{"compound": "BaSrMn2O6", "space_group": "Fm-3m", "method": "PET-OMat-S (machine-learned potential)", "remark": "not the ground state", "longitudinal sound velocity v_l (polycrystalline) [km s⁻¹]": 6.119, "polycrystalline shear wave velocity [km s⁻¹]": 3.711, "θ_D from elastic constants [K]": 528.5}
{"compound": "B1 rubidium fluoride", "method": "SevenNet-0 (machine-learned potential)", "longitudinal sound velocity v_l (polycrystalline) [km s⁻¹]": 3.374, "polycrystalline shear wave velocity [km s⁻¹]": 1.847, "θ_D from elastic constants [K]": 214.1, "experiment": "longitudinal speed of sound 3.416 km/s (rock salt, 295 K, Hill average of single-crystal constants, ultrasonic pulse), transverse speed of sound 1.82 km/s (rock salt, polycrystal), Debye temperature 221 K (rocksalt, calorimetric, low-temperature limit)"}
{"compound": "Pt3Fe", "space_group": "Pm-3m", "system": "at the lattice parameters of Ni3Fe", "method": "SevenNet-0 (machine-learned potential)", "longitudinal sound velocity v_l (polycrystalline) [km s⁻¹]": 8.083, "polycrystalline shear wave velocity [km s⁻¹]": 1.374, "θ_D from elastic constants [K]": 210.1}
{"compound": "Rh2Bi", "space_group": "Fm-3m", "method": "MACE-MPA-0 (machine-learned potential)", "longitudinal sound velocity v_l (polycrystalline) [km s⁻¹]": 3.719, "polycrystalline shear wave velocity [km s⁻¹]": 1.344, "θ_D from elastic constants [K]": 167.9}
{"compound": "Ge5Sn7", "space_group": "P3m1", "method": "DFT (PBE)", "remark": "doubtful", "longitudinal sound velocity v_l (polycrystalline) [km s⁻¹]": 3.786, "polycrystalline shear wave velocity [km s⁻¹]": 2.166, "θ_D from elastic constants [K]": 227.5}
{"compound": "RbSnF3", "space_group": "Pm-3m", "method": "SevenNet-l3i5 (machine-learned potential)", "longitudinal sound velocity v_l (polycrystalline) [km s⁻¹]": 4.034, "polycrystalline shear wave velocity [km s⁻¹]": 2.034, "θ_D from elastic constants [K]": 245.0}
{"compound": "SrGa3", "space_group": "Pm-3m", "method": "DFT (PBE)", "longitudinal sound velocity v_l (polycrystalline) [km s⁻¹]": 3.720, "polycrystalline shear wave velocity [km s⁻¹]": 2.240, "θ_D from elastic constants [K]": 258.3}
{"compound": "BaSrHfRuO6", "space_group": "F-43m", "method": "MACE-MPA-0 (machine-learned potential)", "longitudinal sound velocity v_l (polycrystalline) [km s⁻¹]": 6.144, "polycrystalline shear wave velocity [km s⁻¹]": 3.325, "θ_D from elastic constants [K]": 461.4}
{"compound": "cobalt aluminide (CoAl)", "space_group": "Pm-3m", "system": "at the lattice parameters of RuAl", "method": "MACE-MPA-0 (machine-learned potential)", "longitudinal sound velocity v_l (polycrystalline) [km s⁻¹]": 5.477, "polycrystalline shear wave velocity [km s⁻¹]": 3.507, "θ_D from elastic constants [K]": 480.2, "experiment": "unstrained CoAl (Pm-3m): Debye temperature 630 K (calorimetric, adiabatic low-temperature calorimetry)"}
{"compound": "HLuO2", "space_group": "Pa-3", "method": "PET-OMat-S+D3(BJ) (machine-learned potential)", "longitudinal sound velocity v_l (polycrystalline) [km s⁻¹]": 5.354, "polycrystalline shear wave velocity [km s⁻¹]": 2.739, "θ_D from elastic constants [K]": 425.3}
{"compound": "CdZrO3", "space_group": "Pm-3m", "method": "MACE-MPA-0 (machine-learned potential)", "longitudinal sound velocity v_l (polycrystalline) [km s⁻¹]": 6.122, "polycrystalline shear wave velocity [km s⁻¹]": 2.780, "θ_D from elastic constants [K]": 384.1}
{"compound": "Na3AgO", "space_group": "Pm-3m", "method": "MACE-MPA-0 (machine-learned potential)", "longitudinal sound velocity v_l (polycrystalline) [km s⁻¹]": 4.289, "polycrystalline shear wave velocity [km s⁻¹]": 2.459, "θ_D from elastic constants [K]": 295.3}
{"compound": "Cu3Au-type Pt3Zn", "method": "CHGNet 0.3.0 (machine-learned potential)", "longitudinal sound velocity v_l (polycrystalline) [km s⁻¹]": 3.730, "polycrystalline shear wave velocity [km s⁻¹]": 1.273, "θ_D from elastic constants [K]": 173.9}
{"compound": "rock-salt GeS", "space_group": "Fm-3m", "method": "SevenNet-0 (machine-learned potential)", "longitudinal sound velocity v_l (polycrystalline) [km s⁻¹]": 4.595, "polycrystalline shear wave velocity [km s⁻¹]": 2.495, "θ_D from elastic constants [K]": 304.2}
{"compound": "Ti5SiN8", "space_group": "F-43m", "method": "SevenNet-0+D3(BJ) (machine-learned potential)", "longitudinal sound velocity v_l (polycrystalline) [km s⁻¹]": 9.077, "polycrystalline shear wave velocity [km s⁻¹]": 4.489, "θ_D from elastic constants [K]": 690.0}
{"compound": "B2 W0.5Mo0.5", "space_group": "Pm-3m", "method": "EAM (force field)", "longitudinal sound velocity v_l (polycrystalline) [km s⁻¹]": 5.723, "polycrystalline shear wave velocity [km s⁻¹]": 3.067, "θ_D from elastic constants [K]": 405.5}
{"compound": "ordered Al0.25Ga0.75N", "space_group": "Pm-3m", "method": "SevenNet-0 (machine-learned potential)", "longitudinal sound velocity v_l (polycrystalline) [km s⁻¹]": 8.158, "polycrystalline shear wave velocity [km s⁻¹]": 4.071, "θ_D from elastic constants [K]": 644.6}
{"compound": "B2 ScRh", "method": "DFT (r2SCAN)", "longitudinal sound velocity v_l (polycrystalline) [km s⁻¹]": 5.545, "polycrystalline shear wave velocity [km s⁻¹]": 2.805, "θ_D from elastic constants [K]": 367.5, "experiment": "Debye temperature 409 K (CsCl type, calorimetric, extrapolated to 0 K)"}
{"compound": "ZrTi3N4", "space_group": "Pm-3m", "method": "MACE-MPA-0 (machine-learned potential)", "longitudinal sound velocity v_l (polycrystalline) [km s⁻¹]": 8.563, "polycrystalline shear wave velocity [km s⁻¹]": 4.796, "θ_D from elastic constants [K]": 728.1}
{"compound": "ZnCdCo4O8", "space_group": "F-43m", "method": "CHGNet 0.3.0 (machine-learned potential)", "longitudinal sound velocity v_l (polycrystalline) [km s⁻¹]": 5.052, "polycrystalline shear wave velocity [km s⁻¹]": 2.103, "θ_D from elastic constants [K]": 324.1}
{"compound": "PdCd3", "space_group": "Pm-3m", "method": "PET-MAD-S 1.6 (machine-learned potential)", "longitudinal sound velocity v_l (polycrystalline) [km s⁻¹]": 3.430, "polycrystalline shear wave velocity [km s⁻¹]": 1.549, "θ_D from elastic constants [K]": 196.2}
{"compound": "magnesium plumbide (Mg2Pb)", "space_group": "Fm-3m", "method": "DFT (r2SCAN)", "longitudinal sound velocity v_l (polycrystalline) [km s⁻¹]": 3.906, "polycrystalline shear wave velocity [km s⁻¹]": 2.375, "θ_D from elastic constants [K]": 260.8, "experiment": "Debye temperature 244 K (300 K)"}
{"compound": "L12 Mg3Sn", "method": "PET-OMat-S (machine-learned potential)", "longitudinal sound velocity v_l (polycrystalline) [km s⁻¹]": 4.366, "polycrystalline shear wave velocity [km s⁻¹]": 2.287, "θ_D from elastic constants [K]": 269.9}
{"compound": "Ag3Sn", "space_group": "Pm-3m", "method": "PET-OMAD-S (machine-learned potential)", "longitudinal sound velocity v_l (polycrystalline) [km s⁻¹]": 3.720, "polycrystalline shear wave velocity [km s⁻¹]": 1.508, "θ_D from elastic constants [K]": 193.4}